DyNiSn (Pnma): calculated and measured properties

Volume. Calculations give 20.33 Å³/atom with DFT-PBE and 20.06 Å³/atom with DFT-r2SCAN. Measurements give 20.26 Å³/atom (diffraction).